BiSb5Te9 (space group Cm) | PBE+D3(BJ) | calculated minimum vertical band gap: 0.212 eV
monoclinic Cu2GeS3 (space group Cc), (010) surface, 17.0 Å film | LDA | E_vac − E_VBM: 5.30 eV
2H-SnS2 | HSE | calculated energy gap: 2.10 eV [expt.: band gap = 2.34 eV (indirect absorption edge at 5-300 K)]
PdNiSi2 (space group P21/m) | GGA-PBE | density of states N(E) averaged over approximately EF ± 0.2 eV: 0.354 states/eV per atom
Sb2Te3 (space group Pnma) | PBE+D3(BJ) | calculated minimum vertical band gap: 0.415 eV
W2Mo2Se7Te (space group P3m1) | PBE+D3(BJ) | cell parameter a: 3.305 Å | c: 25.77 Å
Ge3SnSi2N8 (space group Pm) | PBEsol+D3 | E_mix (ref. Ge3Si3N8 and Ge3Sn3N8, both Pm): 42.06 meV/atom
Al2O3 (space group R3m), neutral interstitial aluminum, 35-atom host supercell | AM05 | total spin moment ms of the cell: 1 Bohr magnetons | highest spin moment of any atom: 0.157 Bohr magnetons
alpha-ThSi2-type LaSi2 (space group I41/amd), Ga substituting for Si, 1 in 20 | r²SCAN | density of states N(E) averaged over approximately EF ± 0.4 eV: 0.428 states/eV per atom
hexagonal La2O3 (space group P-3m1), (0001) surface, 12.1 Å film | SevenNet-0 (machine-learned potential) | E_surf: 0.67 J/m^2
InVC2 (space group R3m), (11-20) surface, 10.2-Å-thick slab | LDA (remark: doubtful: it includes the strain energy of another functional's geometry) | E_surf: 1.80 J/m^2
H2CoO2 (space group P-3m1), sheet, 1 layer | rev-vdW-DF2 | cleavage energy Ecl: 0.54 J/m^2
Zr3O (space group R-3c) | GGA-PBE | density of states N(E) averaged over approximately EF ± 0.4 eV: 0.622 states/eV per atom
MgSiSb2 (space group Pna2_1), (010) surface, 9.0-Å-thick slab | PBE+D3(BJ) | E_vac − E_VBM: 4.79 eV
MoSSe (space group P-3m1), isolated sheet, number of layers: 2 | PET-MAD-S 1.6+D3(BJ) (machine-learned potential) | cleavage energy Ecl: 0.48 J/m^2
FePd2Ni4 (space group C2/m) | GGA-PBEsol | minimum nearest-neighbour distance: 2.425 Å
TaNiSi (space group F-43m), (110) surface, 6.0 Å film | WC | workfunction: 4.50 eV
Ca2Mg2OF6 (space group Pmmn) | LDA (remark: doubtful) | hole eff. mass (directional harmonic avg.): 8.061 m0
Hf5ZrN6 (space group C2/m) | MACE-MPA-0 (machine-learned potential) | Voigt–Reuss–Hill shear modulus: 128.7 GPa | Young's modulus E in the Hill approximation: 334.0 GPa | νH: 0.298
KRbSn2O3 (space group R-3m) | PBE+D3(BJ) (remark: doubtful: the cell and its end members may not have kept one structure) | E_mix (ref. Rb2Sn2O3 and K2Sn2O3, both R-3m): 3.522 meV/atom
fcc Ni | GGA-PBE | density of states N(E) averaged over approximately EF ± 0.4 eV: 1.490 states/eV per atom | spin polarization near the Fermi level: -66.33 % | highest spin moment of any atom: 0.664 Bohr magnetons | ħω_p (directional average): 7.226 eV | product of resistivity and electron mean free path, averaged over directions: 3.985 10⁻¹⁶ Ω m² [expt.: ordered moment = 0.62 μB (for Ni, neutron scattering), plasma energy = 4.9 eV; Ni (Fm-3m): product of resistivity and mean free path = 18.3 10⁻¹⁶ Ω m² (film, 295 K, by Fuchs' model, Fuchs-Sondheimer fit of resistivity against thickness)]
NaTl (space group Fd-3m) | GGA-PBEsol | density of states N(E) averaged over approximately EF ± 0.2 eV: 0.335 states/eV per atom | Fermi-surface average of vF: 7.015 10⁵ m/s
orthorhombic tridymite (SiO2) (space group C2221), (110) surface, 4.4 Å film | GGA-PBE | calculated energy gap: 5.39 eV [expt.: bulk SiO2 (amorphous, fused silica): band gap = 8.9 eV]
hcp Re (space group P6_3/mmc), neutral hydrogen interstitial defect, 48 atoms per supercell, pure elements as reference | r2SCAN+rVV10 (remark: doubtful: it includes the strain energy of another functional's geometry) | E_form: -0.03 eV
Ti2Al5 (space group R-3m), neutral aluminum-on-titanium antisite, 28-atom simulation cell, Ti-rich chemical potentials | GGA-PBEsol | E_form: -0.56 eV
ordered In0.5Ga0.5As (space group P3m1), (11-20) surface, 4.1-Å-thick slab | GGA-PBEsol | electron affinity (EA): 3.75 eV
CsCl-type AlRu, (110) surface, 4.2-Å-thick slab | RPBE (remark: doubtful: it includes the strain energy of another functional's geometry) | E_surf: 2.22 J/m^2
ordered In0.5Ga0.5S (space group R3m) | LDA | E_form: -0.67 eV/atom
Ge3N4, (0001) film, about 8 Å thick | PBE0@PBE | E_vac − E_VBM: 7.15 eV
ordered HfS1.5Se0.5 (space group Cm), isolated sheet, number of layers: 2 | PBE+D3(BJ) | E_vac − E_VBM: 5.96 eV
LaAlO3 (space group I4/mcm), neutral aluminum vacancy, 40 atoms per supercell, pure elements as reference | GGA-PBE | E_form: 11.79 eV
GaSb, thin film exposing the (110) face, with a thickness of about 9 Å | revPBE | electron affinity (EA): 3.68 eV